Calculated properties

Measurements on Sr4Ti3O10 (I4/mmm) find an electronic permittivity of 4.7 (powder, infrared reflectivity fit).
Q: What does HSE06 give for n = 3 Ruddlesden–Popper Sr4Ti3O10?
A: The electronic dielectric constant is 4.65, the lowest zone-centre optical mode frequency is 18 cm^-1 and the highest phonon frequency at Γ with the non-analytical term correction is 761 cm^-1.

Q: What does r2SCAN give for BaIn2O4 (Pnma)?
A: The electronic dielectric constant is 4.42.

Task: estimate the HSE06 result for Tb2Ti2O5S2 (I4/mmm).
Answer: electronic dielectric constant 5.61, lowest zone-centre optical mode frequency 63 cm^-1 and highest phonon frequency at Γ with the non-analytical term correction 1055 cm^-1

Q: What does r²SCANh give for Na3AgSn2O6 (C2/m)?
A: The electronic dielectric constant is 3.47, the lowest zone-centre optical mode frequency is 38 cm^-1 and the highest phonon frequency at Γ with the non-analytical term correction is 589 cm^-1.

Q: What does r²SCAN+U give for CaCrO4 (I41/amd)?
A: The electronic dielectric constant is 3.41, the lowest zone-centre optical mode frequency is 59 cm^-1, the highest phonon frequency at Γ with the non-analytical term correction is 1025 cm^-1, the ω_min of the polar optical modes is 181 cm^-1 and the static birefringence is 0.502.

Q: What does B3LYP give for Ti2SiO6 (P-31m, No. 162)?
A: The electronic dielectric constant is 5.53, the lowest zone-centre optical mode frequency is -137 cm^-1 and the highest phonon frequency at Γ with the non-analytical term correction is 815 cm^-1.

Q: What does HSE06 give for Sc3AlO6 (Ia-3)?
A: The electronic dielectric constant is 3.74, the lowest zone-centre optical mode frequency is 183 cm^-1, the highest phonon frequency at Γ with the non-analytical term correction is 751 cm^-1 and the mean polar phonon frequency is 380 cm^-1.

Q: What does r²SCANh give for Ca3Al2Ge3O12 (Ia-3d)?
A: The electronic dielectric constant is 3.19, the lowest zone-centre optical mode frequency is 139 cm^-1 and the highest phonon frequency at Γ with the non-analytical term correction is 860 cm^-1.

Q: What does HSE06 give for BaNb2O6 (Pbam)?
A: The electronic dielectric constant is 4.50, the lowest zone-centre optical mode frequency is -23 cm^-1 and the highest phonon frequency at Γ with the non-analytical term correction is 868 cm^-1.

Task: estimate the HSE06 result for RbLuO2 (R-3m).
Answer: electronic dielectric constant 3.36, lowest zone-centre optical mode frequency 68 cm^-1 and highest phonon frequency at Γ with the non-analytical term correction 504 cm^-1

Task: estimate the HSE06 result for Li2SnTeO6 (Pnn2, No. 34).
Answer: electronic dielectric constant 3.37, lowest zone-centre optical mode frequency 70 cm^-1 and highest phonon frequency at Γ with the non-analytical term correction 808 cm^-1

Q: What does r²SCANh give for orthorhombic bismuth tantalate?
A: The electronic dielectric constant is 5.05, the lowest zone-centre optical mode frequency is 30 cm^-1 and the highest phonon frequency at Γ with the non-analytical term correction is 918 cm^-1.